Simulation summary

When Ti2MoCN2 in I4/mmm is calculated with PET-OMAD-S (machine-learned potential), the elastic stiffness constant C$_{44}$ is 118.9 GPa, the polycrystalline Poisson's ratio ν (Hill average) is 0.253, the longitudinal acoustic velocity (polycrystalline average) is 8.401 km/s, the v$_{t}$ (polycrystal) is 4.831 km/s and the Debye temperature from elastic constants is 750.3 K.
We ran HISS on AlGaS$_{4}$Zn in I$\bar{4}$ and found that its theoretical bandgap is 4.70 eV.
When vanadium monoselenide in P6$_{3}$/mmc (+1% uniaxial deformation along [0001]) is calculated with DFT (PBEsol) (remark: not the ground state; without LO-TO splitting), the highest-frequency Γ mode without LO–TO splitting is 253 cm-1.
Measurements on HInO2 (phase not stated) find a band gap of 3.7 eV. When HInO$_{2}$ in R3m is calculated with AM05, the theoretical bandgap is 2.31 eV.
When ZnIn4P4S in R3m is calculated with MACE-MPA-0 (machine-learned potential), the arithmetic mean of the Voigt and Reuss shear moduli is 27.25 GPa, the aggregate Young's modulus Y (VRH) is 71.69 GPa, the elastic stiffness constant C$_{11}$ is 107.2 GPa, the elastic stiffness constant C$_{12}$ is 46.15 GPa, the elastic stiffness constant C$_{13}$ is 38.77 GPa and the elastic stiffness constant C$_{33}$ is 121.6 GPa.
When Li$_{2}$S$_{3}$Si in Imm2 is calculated with RS-DDH, the theoretical bandgap is 3.30 eV.
We ran DFT-LDA on C$_{4}$Nb$_{3}$Zr in Cmmm and found that its DOS within ~0.2 eV of E$_{F}$ is 0.361 states/eV per atom.
We ran DFT-LDA on AlB$_{3}$P$_{2}$Sb$_{2}$ in Cmm2 (pressurized to 12 GPa) (remark: without LO-TO splitting) and found that its highest-frequency Γ mode without LO–TO splitting is 702 cm-1.
We ran MACE-MPA-0 (machine-learned potential) on GaIn$_{3}$S$_{6}$ in R3 and found that its cell volume per atom is 21.6 Å3/atom.
We ran HSE06 hybrid DFT on Fe$_{2}$MnTi$_{3}$ in P4/mmm (pressurized to 8 GPa) and found that its theoretical bandgap is 0.00 eV.
When Ag2TlBSe4 in I-4 is calculated with DFT (PBEsol), the elastic stiffness constant C$_{33}$ is 73.63 GPa, the elastic stiffness constant C$_{44}$ is 18.00 GPa, the polycrystalline Poisson's ratio ν (Hill average) is 0.381, the longitudinal acoustic velocity (polycrystalline average) is 3.532 km/s, the v$_{t}$ (polycrystal) is 1.551 km/s and the Debye temperature from elastic constants is 182.4 K.
Measurements on unstrained Se (P3221) find a smallest direct gap of 1.95 eV (at an unstated temperature). We ran DFT-LDA on trigonal Se in P3121 (+3% biaxial strain in the (0001) plane) (remark: doubtful: it relaxed to a cell whose proportions differ from the given one's by over 8%) and found that its theoretical direct band gap is 0.548 eV.